Formula, Space group, System, Functional, Cell volume per atom [Å³/atom], experimental value
AlBP₂, P4̄m2, (001) plane strained biaxially by -1%, r2SCAN, 15.6, -
SnSi₂Ge₃N₈, Pm, -, PET-OMAD-S+D3(BJ) (machine-learned potential), 12.1, -
R-niobium pentoxide, -, +1% strain applied along the [010] axis, r2SCAN, 14.1, unstrained Nb2O5 (C2/m): volume = 14.64 Å³/atom (diffraction)
Ga₂InN₂As, P3m1, (101̄0) plane strained biaxially by +3.6%, r2SCAN, 17.0, -